{"formula": "CdZnO2", "sg": "Cm", "case": "(010) surface, 5.1 Å film", "xc": "MACE-MPA-0+D3(BJ) (machine-learned potential)", "E_surf [J m-2]": 1.03}
{"formula": "sodium iodide", "case": "(110) surface slab, about 11 Å thick, with rubidium in place of the outermost sodium", "xc": "PBEsol", "mean NN distance [Å]": 3.201, "thickness d from the bottommost to the topmost atom [Å]": 9.828, "minimum distance d_min from a substitution site to any atom in the rest of the slab [Å]": 3.220}
{"formula": "cubic potassium (111)", "sg": "Im-3m", "case": "thickness t = 21.4 Å", "measured": "K (Im-3m): work function = 2.3 eV", "xc": "PBE+D2", "E_vac − E_F [eV]": 2.21}
{"formula": "orthorhombic Ga2AlNP2", "sg": "Imm2", "case": "P_i^×, supercell size: 30 atoms", "xc": "LDA", "remark": "doubtful: the moment doesn't fit the electron count, so bands are partly filled on this k-mesh", "net spin magnetisation per cell [μB]": 0.652, "highest spin magnetic moment among all atomic sites [μB]": 0.304}
{"formula": "rhombohedral ScBiAl2O6", "sg": "R3", "xc": "PBEsol", "one-third of the trace of the high-frequency dielectric tensor": 5.341, "n_∞ (orientational average)": 2.311, "Δn (n_e − n_o)": -0.016}
{"formula": "trigonal Ga2AlP2As", "sg": "P3m1", "case": "Mg_Al, substituted fraction x = 1/4", "xc": "PBEsol", "substitution energy E_sub [eV]": 0.97}
{"formula": "delta-hafnium nitride", "case": "C_i^×, supercell size: 32 atoms", "xc": "LDA", "maximum displacement of a host atom from its unrelaxed position [Å]": 1.393}
{"formula": "WC-type molybdenum phosphide (11-20)", "case": "thickness t = 6.4 Å", "xc": "optB88-vdW", "E_vac − E_F [eV]": 4.76}
{"formula": "cubic AlGa3P4", "sg": "P-43m", "xc": "PBEsol", "a-axis lattice constant [Å]": 5.445}
{"formula": "rhombohedral GaAl5N6", "sg": "R3", "case": "Ga_Al^× (site 3 of 3), supercell size: 48 atoms", "xc": "PBE", "calculated maximum gap around the Fermi energy [eV]": 3.517, "calculated HOMO-LUMO energy gap ΔE_HL [eV]": 3.517}
{"formula": "YPtBi", "sg": "F-43m", "case": "(110) surface, 4.8 Å film", "xc": "r2SCAN", "E_surf [J m-2]": 1.05}
{"formula": "L12 Ni3Fe", "sg": "Pm-3m", "case": "(111) surface, 6.1 Å film", "xc": "MACE-MPA-0 (machine-learned potential)", "E_surf [J m-2]": 2.15}
{"formula": "WMoSi4", "sg": "C2/m", "case": "(100) surface, 15.6 Å film", "xc": "r2SCAN", "E_vac − E_F [eV]": 4.59}
{"formula": "MgZnSiO4", "sg": "Imma", "case": "Ga substituting for Si, 1 in 4", "xc": "PBE", "calculated HOMO-LUMO energy gap ΔE_HL [eV]": 0.000}
{"formula": "orthorhombic GeSi5", "sg": "Imm2", "case": "Ge_i^×, supercell size: 30 atoms", "xc": "PBE", "calculated maximum gap around the Fermi energy [eV]": 0.527, "calculated HOMO-LUMO energy gap ΔE_HL [eV]": 0.000}
{"formula": "trigonal Cd2SSe", "sg": "P3m1", "case": "V_S^×, supercell size: 36 atoms", "xc": "PBEsol", "mean outward relaxation of the nearest neighbours around the defect [Å]": -0.327, "maximum displacement of a host atom from its unrelaxed position [Å]": 0.879}